Calculated properties

Crystal; Symmetry; System; Theory; Atomic volume [A^3/atom]; measured
GaMn2WB4; Pmmm; -; BEEF-vdW; 9.4; -
ordered PbAs0.5P0.5; Amm2; -; PBEsol; 25.6; -
4H-ZnS; P63mc; -; vdW-DF2; 21.6; volume 19.81 Å³/atom (4-layer polytype, diffraction)
beta-WB; Cmcm; +1.2% biaxial strain in the (001) plane; PBEsol; 10.4; unstrained WB (I41/amd): volume 10.27 Å³/atom (diffraction)
SrAg2AuGa4; I4/mmm; -; PBEsol; 20.4; -
SnInLaCa; Amm2; -; HSE06; 31.8; -
In3Co; P42/mnm; -0.8% biaxial strain in the (100) plane; r2SCAN; 20.3; unstrained In3Co (P42/mnm): volume 20.70 Å³/atom (diffraction)
wurtzite HgS; -; -; PET-OMat-S (machine-learned potential); 27.0; HgS (F-43m): volume 25.05 Å³/atom (diffraction)
V4O9; Pnma; +0.5% uniaxial strain along [010]; HISS; 11.7; unstrained V4O9 (Pnma): volume 11.76 Å³/atom (diffraction)
Co7Ge3Si; P-6m2; -; SevenNet-l3i5 (machine-learned potential); 12.0; -
FePt; Pmma; -; HSE06; 14.3; FePt (P4/mmm): volume 13.70 Å³/atom (diffraction)
ordered Ga0.25In0.75P0.5Sb0.5; Pm; -; r2SCAN+rVV10; 28.2; -
Mo2V7; C2/m; at 4 GPa; PET-OMat-S (machine-learned potential); 13.7; -
Cs2RuCl5Br; I4mm; +0.75% uniaxial strain along [100]; PET-OMat-S (machine-learned potential); 33.4; -
BeSe2; Pnnm; at 2 GPa; PBEsol; 16.8; -
CH6F6N3As; R-3m; at 3 GPa; rVV10; 8.6; -
InSc2N; R-3m; +1% uniaxial strain along [0001]; PBEsol; 16.8; -
AlB2; P6/mmm; +2% uniaxial strain along [1-100]; HSE12; 8.6; -
AuPd2Te6; P-31m; -; PBEsol; 24.4; -
ordered CdS0.25Se0.5Te0.25; R3m; -; PBEsol; 22.7; -
Fe2P-type Pt2Ge; P-62m; -; SCAN+rVV10; 15.0; -
PtRuP; F-43m; -; r2SCAN; 14.4; -
RuCr2; P-3m1; -; MACE-MPA-0 (machine-learned potential); 12.7; -
VTaCu6Te8; P-4m2; +2% biaxial strain in the (110) plane; MACE-MPA-0 (machine-learned potential); 27.8; -
LuLaMgO4; Aem2; -; r2SCAN; 12.8; -
C10H8; P21/c; at 1 GPa; HSE06+D3(BJ); 8.5; C10H8 (P21/c) at ambient pressure: volume 10.22 Å³/atom (173 K, diffraction)
Al3Fe4Mn; P4/mmm; -1% uniaxial strain along [001]; HSE06; 14.3; -
C4H8N2OS; P21/c; -; r2SCAN+D3(BJ); 9.6; volume 10.29 Å³/atom (298 K, diffraction)
ordered Hf0.5Zr0.25Ti0.25Si; Pm; -; r2SCAN; 16.6; -
Ag3Ni4Co; P4mm; +1.5% biaxial strain in the (100) plane; EAM (force field); 13.8; -
UAg2O4; Cmmm; -; PBEsol; 16.0; -
ordered WS1.5Te0.25Se0.25; Pm; -; rev-vdW-DF2; 19.2; -